PBE+rVV10L run on mackinawite (iron(II) sulfide) [P4/nmm], nanosheet, 2 layers (remark: doubtful) finished: electronic DOS in a window of about ±0.2 eV centered on the Fermi energy = 0.529 states/eV per atom
GGA-PBEsol run on GeSb2S2Te2 [R3m] finished: hole effective mass (harmonic mean over directions) = 0.339 m_e
GGA-PBE run on Zr8CN7 [P-1], S replacing N (site 2 of 4), 1 in 14 finished: substitutional energy = 1.9 eV
Stillinger-Weber (force field) run on Cd3ZnSe4 [Cm] (remark: without LO-TO splitting) finished: top zone-centre optical mode = 303 cm⁻¹
vdW-DF-cx run on TaWS4 [P-3m1] finished: electronic DOS in a window of about ±0.4 eV centered on the Fermi energy = 0.319 states/eV per atom
MACE-MPA-0 (machine-learned potential) run on InScGaN3 [Cm] finished: bulk modulus B = 119 GPa
DFT-LDA run on ZrO2 [P42/nmc], (100) surface, 10.8 Å film finished: conduction band minimum below the vacuum level = 2.7 eV [experiment: ZrO2 (phase not stated): electron affinity 2.07 eV]
GGA-PBEsol run on Na3LiC2O6 [Cm] finished: maximum phonon frequency at Γ (simulation cell) = 1469 cm⁻¹
GGA-PBE run on In2Ga2PAs3 [Pmm2] finished: volume = 26 Å^3/atom
GGA-PBEsol run on HfMoN2 [P-6m2], neutral missing N atom (next to 3 Hf and 2 Mo), 32-atom cell finished: average outward breathing displacement of the defect's nearest neighbours = -0.056 Å, maximum host-atom displacement = 0.115 Å
vdW-DF-cx run on SnGeS2Se2 [Pm] finished: calculated Eg^dir = 0.296 eV
PBE+D3(BJ) run on BiSb3Te6 [Cm], P replacing Te (site 4 of 6), 1 in 18 finished: lattice constant a = 7.381 Å, lattice constant b = 4.259 Å, unit-cell parameter c = 20.08 Å, average of the 3 shortest interatomic distances from the doping site = 2.657 Å, change in average atomic volume = -2.349 %
GGA-PBEsol run on Zn2SeS [P-4m2] finished: εs = 10
GGA-PBE run on Pd6GeSi2 [P3], neutral missing Si atom (site 2 of 2), 27-atom cell finished: average outward breathing displacement of the defect's nearest neighbours = -0.044 Å, maximum host-atom displacement = 0.199 Å
SevenNet-0 (machine-learned potential) run on TaSTe [I-4m2], neutral Ta vacancy, 24-atom cell, from the pure elements finished: E_f = 2.0 eV
HSE run on wurtzite magnesium oxide, (10-10) face, 14.3 Å film finished: conduction band minimum below the vacuum level = 2.2 eV [experiment: MgO (Fm-3m): electron affinity 0.85 eV]
r²SCAN run on VNbO4 [Imm2], neutral native O interstitial, 24-atom cell, from the pure elements (remark: doubtful: it includes the strain energy of another functional's geometry) finished: E_f = -0.6 eV
MACE-MPA-0 (machine-learned potential) run on LiPdGa2 [Fm-3m], neutral Pd vacancy, 32-atom cell, from the pure elements finished: E_f = 2.0 eV
GGA-PBE run on TaNbMo2As8 [P1] finished: volume = 18 Å^3/atom
GGA-PBE run on Ge2RhVTe6, nanosheet finished: lattice constant a = 6.882 Å, mean nearest-neighbour (NN) spacing = 2.617 Å, separation of the outermost nuclei along the surface normal = 3.426 Å, average nearest-neighbor distance around Ge (CN = 4) = 2.582 Å
revPBE run on FeB-type YPt (remark: doubtful: it includes the strain energy of another functional's geometry) finished: ΔEf = -1.2 eV per atom [experiment: formation enthalpy -208 kJ/mol (powder, direct synthesis calorimetry at 1473 K)]
DFT-LDA run on monoclinic molybdenum ditelluride, nanosheet, 2 layers finished: electronic DOS in a window of about ±0.2 eV centered on the Fermi energy = 0.308 states/eV per atom
GGA-PBEsol run on Hf3ZrTi2N6 [P2/m], neutral C interstitial, 24-atom cell finished: electronic DOS in a window of about ±0.4 eV centered on the Fermi energy = 0.317 states/eV per atom
r2SCAN+D3(BJ) run on CaH2O2 [P-3m1], nanosheet, 1 layer (remark: doubtful: it includes the strain energy of another functional's geometry) finished: ΔEf = -2.0 eV per atom
GGA-PBE run on PbAl2S4 [Cccm], neutral H interstitial, 28-atom cell finished: net μ_spin per cell = 1 Bohr magnetons, largest single-site spin moment (m_max) = 0.158 Bohr magnetons
GGA-PBEsol run on Si5C [I-4m2], (100) face, 3.6 Å film, hydrogen-capped finished: ionization energy = 4.3 eV
DFT-LDA run on Pb5S3Te2 [R-3m] (remark: doubtful) finished: hole effective mass (harmonic mean over directions) = 0.095 m_e
GGA-PBEsol run on stannite Cu2HgSnSe4 [I-42m], neutral Se vacancy, 32-atom cell finished: average outward breathing displacement of the defect's nearest neighbours = -0.414 Å, maximum host-atom displacement = 2.278 Å
HSE06@PBE run on Cd6TeSSe4 [Cm] finished: calculated E_gap = 1.2 eV
GGA-PBEsol run on AuInSn [R-3m], (11-20) surface, 9.3 Å film (remark: doubtful) finished: electronic DOS in a window of about ±0.2 eV centered on the Fermi energy = 0.335 states/eV per atom
PET-OMat-S (machine-learned potential) run on ε-Cu3Sn [Pmmn], (100) face, 8.5 Å film finished: surface energy = 1.0 J/m^2
r²SCAN run on WMo2C3 [P-6m2], neutral missing C atom (next to 6 Mo), 24-atom cell finished: electronic DOS in a window of about ±0.4 eV centered on the Fermi energy = 0.316 states/eV per atom